Computed values

r2SCAN+U+rVV10 run on VBr₂Cl (C2/m) finished: highest magnetic moment on any atom = 1.81 μB, μ_0M_s = 0.00 T, energy of the lowest non-ferromagnetic order relative to the ferromagnetic state = -1 meV per magnetic atom
r2SCAN meta-GGA run on CaCo2 (Fd-3m) finished: highest magnetic moment on any atom = 1.80 μB, μ_0M_s = 0.70 T, unsigned degree of spin polarisation at EF = 63 %, energy of the lowest non-ferromagnetic order relative to the ferromagnetic state = 66 meV per magnetic atom
r2SCAN meta-GGA run on BiMnO₃ (R3c) finished: highest magnetic moment on any atom = 3.42 μB, μ_0M_s = 0.76 T, unsigned degree of spin polarisation at EF = 100 %, energy of the lowest non-ferromagnetic order relative to the ferromagnetic state = 42 meV per magnetic atom; vs observed: BiMnO3 (monoclinic distorted perovskite, C2/c): saturation moment per atom = 0.784 μB (magnetization); BiMnO3 (monoclinic perovskite, C2): ordered moment = 3.2 μB (for Mn, 20 K, neutron powder diffraction)
r2SCAN meta-GGA run on MgZn2-type Mo₂Ni₃Si finished: highest magnetic moment on any atom = 0.42 μB, μ_0M_s = 0.23 T, unsigned degree of spin polarisation at EF = 16 %, energy of the lowest non-ferromagnetic order relative to the ferromagnetic state = 0.0 meV per magnetic atom